rhombohedral ZrSi₅C₆ (space group R3), at the lattice parameters of TiSi₅C₆; r2SCAN meta-GGA (remark: without LO-TO splitting); highest phonon wavenumber at q = 0 (without LO–TO splitting): 949 cm⁻¹
Fe2Co3Pd (space group P4mm); DFT (PBEsol) (remark: without LO-TO splitting); highest phonon wavenumber at q = 0 (without LO–TO splitting): 283 cm⁻¹
Ca3VO4 (space group P2/c); DFT (PBEsol) (remark: without LO-TO splitting); highest phonon wavenumber at q = 0 (without LO–TO splitting): 496 cm⁻¹
rhombohedral Ba₂CuZn (space group R3m), 1.5 GPa; SevenNet-l3i5 (machine-learned potential) (remark: without LO-TO splitting); highest phonon wavenumber at q = 0 (without LO–TO splitting): 193 cm⁻¹
tetragonal AgCuGa₂ (space group I4/mmm); DFT (PBEsol) (remark: without LO-TO splitting); highest phonon wavenumber at q = 0 (without LO–TO splitting): 169 cm⁻¹
half-Heusler LuNiSb, 8 GPa; PET-OMAD-S (machine-learned potential) (remark: without LO-TO splitting); highest phonon wavenumber at q = 0 (without LO–TO splitting): 211 cm⁻¹
tetragonal BaYF₅ (space group P4/mmm); DFT (PBEsol) (remark: without LO-TO splitting); highest phonon wavenumber at q = 0 (without LO–TO splitting): 430 cm⁻¹
tetragonal BiCuSeO (space group P4/nmm), (001)-plane biaxial strain: -0.75%; DFT (PBEsol) (remark: without LO-TO splitting); highest phonon wavenumber at q = 0 (without LO–TO splitting): 426 cm⁻¹
monoclinic CaScCuTe₃ (space group P2₁/m); r2SCAN meta-GGA (remark: without LO-TO splitting); highest phonon wavenumber at q = 0 (without LO–TO splitting): 240 cm⁻¹
monoclinic potassium hexabromohafnate (space group C2/m), at the lattice parameters of Tl₂HfBr₆; DFT (PBEsol) (remark: without LO-TO splitting); highest phonon wavenumber at q = 0 (without LO–TO splitting): 202 cm⁻¹
monoclinic Ca₆S₅Se (space group C2/m), 8 GPa; DFT (PBEsol) (remark: without LO-TO splitting); highest phonon wavenumber at q = 0 (without LO–TO splitting): 311 cm⁻¹
chalcopyrite copper aluminum ditelluride; r2SCAN meta-GGA (remark: without LO-TO splitting); highest phonon wavenumber at q = 0 (without LO–TO splitting): 319 cm⁻¹
tetragonal AgCd₂BO₄ (space group I-42m); WC (remark: without LO-TO splitting); highest phonon wavenumber at q = 0 (without LO–TO splitting): 848 cm⁻¹
Na2MgGeSe4 (space group I-4), at 1 GPa; r2SCAN meta-GGA (remark: without LO-TO splitting); highest phonon wavenumber at q = 0 (without LO–TO splitting): 322 cm⁻¹
triclinic K₄PdP₂S₈ (space group P-1); r2SCAN meta-GGA (remark: without LO-TO splitting); highest phonon wavenumber at q = 0 (without LO–TO splitting): 595 cm⁻¹
CsLiMgO2 (space group C2/m); MACE-MPA-0 (machine-learned potential) (remark: without LO-TO splitting); highest phonon wavenumber at q = 0 (without LO–TO splitting): 547 cm⁻¹
tetragonal AuO (space group P4₂/mmc); BEEF-vdW (remark: without LO-TO splitting); highest phonon wavenumber at q = 0 (without LO–TO splitting): 389 cm⁻¹
trigonal Ba₃Bi₂ (space group P-3m1), at the lattice parameters of Sr₃Bi₂; HSE06 hybrid DFT (remark: without LO-TO splitting); highest phonon wavenumber at q = 0 (without LO–TO splitting): 121 cm⁻¹
L12 FePt₃ (space group Pm-3m), (001)-plane biaxial strain: +0.8%; HSE06 hybrid DFT (remark: not the ground state; without LO-TO splitting); highest phonon wavenumber at q = 0 (without LO–TO splitting): 188 cm⁻¹
trigonal NaLiTa₂S₄ (space group P-3m1); DFT (PBEsol) (remark: without LO-TO splitting); highest phonon wavenumber at q = 0 (without LO–TO splitting): 436 cm⁻¹
orthorhombic IrAl₅ (space group Pmmm), +2.4% biaxial strain parallel to (010), zero out-of-plane strain; HSE06 hybrid DFT (remark: without LO-TO splitting); highest phonon wavenumber at q = 0 (without LO–TO splitting): 390 cm⁻¹
AgHg2GaTe4 (space group I-42m); MACE-MPA-0 (machine-learned potential) (remark: without LO-TO splitting); highest phonon wavenumber at q = 0 (without LO–TO splitting): 165 cm⁻¹
monoclinic K₂Tl₃InBr₆ (space group C2); r2SCAN meta-GGA (remark: without LO-TO splitting); highest phonon wavenumber at q = 0 (without LO–TO splitting): 126 cm⁻¹
IrSF (space group P3m1), at 2 GPa; SevenNet-l3i5+D3(BJ) (machine-learned potential) (remark: without LO-TO splitting); highest phonon wavenumber at q = 0 (without LO–TO splitting): 438 cm⁻¹
monoclinic MoGeO₂ (space group C2/m), -3% biaxial strain parallel to (010), zero out-of-plane strain; DFT (PBEsol) (remark: doubtful; without LO-TO splitting); highest phonon wavenumber at q = 0 (without LO–TO splitting): 644 cm⁻¹
monoclinic Sr₂TaNbO₇ (space group Cm), (001)-plane biaxial strain: -1.5%; r2SCAN meta-GGA (remark: without LO-TO splitting); highest phonon wavenumber at q = 0 (without LO–TO splitting): 884 cm⁻¹
hexagonal Gd2O3 (space group P-3m1), -3.6% biaxial strain in the (10-10) plane, other dimensions held; HISS (remark: without LO-TO splitting); highest phonon wavenumber at q = 0 (without LO–TO splitting): 538 cm⁻¹ [experimental value: unstrained Gd2O3 (Ia-3): highest zone-centre phonon = 569 cm⁻¹ (powder, Raman)]
tetragonal ordered Cd₀.₅Hg₀.₅S (space group P-4m2), 8 GPa; DFT (PBEsol) (remark: without LO-TO splitting); highest phonon wavenumber at q = 0 (without LO–TO splitting): 322 cm⁻¹
SrInGa (space group P3m1); PET-MAD-S 1.6 (machine-learned potential) (remark: doubtful: it relaxed to a cell whose proportions differ from the given one's by over 8%; without LO-TO splitting); highest phonon wavenumber at q = 0 (without LO–TO splitting): 203 cm⁻¹
FrNa2AsO4 (space group I-42m); PET-MAD-S 1.6 (machine-learned potential) (remark: without LO-TO splitting); highest phonon wavenumber at q = 0 (without LO–TO splitting): 772 cm⁻¹
rhombohedral BeCd₂Zn₅S₈ (space group R3m); DFT (PBEsol) (remark: without LO-TO splitting); highest phonon wavenumber at q = 0 (without LO–TO splitting): 604 cm⁻¹
tetragonal Rh₂NiIn₄ (space group I4/mmm); HSE06 hybrid DFT (remark: without LO-TO splitting); highest phonon wavenumber at q = 0 (without LO–TO splitting): 227 cm⁻¹